Calculated properties

Formula, Symmetry, Case, Functional, V/N [A^3/atom], experiment
tin disulfide, P2_1, -, r2SCAN, 30, -
RbBe2BO3F2, R32, -, PET-MAD-S 1.6 (machine-learned potential), 13, "volume 12.53 Å³/atom (293 K, diffraction)"
TaVRu2, P4/mmm, -, PBEsol, 14, -
1T-palladium diselenide, P-3m1, -, PBEsol, 19, PdSe2 (Pbca): volume 21.20 Å³/atom (diffraction)
NiCo2Al3, P4/mmm, -, PBEsol, 11, -
Ti2NbB2, P4/mbm, -, BEEF-vdW, 12, -
4H-silicon carbide, -, +1.6% strain applied along the [11-20] axis, r2SCAN, 10, "unstrained SiC (24-layer polytype, R3m): volume 10.37 Å³/atom (diffraction)"
B2PAs, P-4m2, (100) in-plane biaxial strain of +0.75%, PET-OMat-S (machine-learned potential), 13, -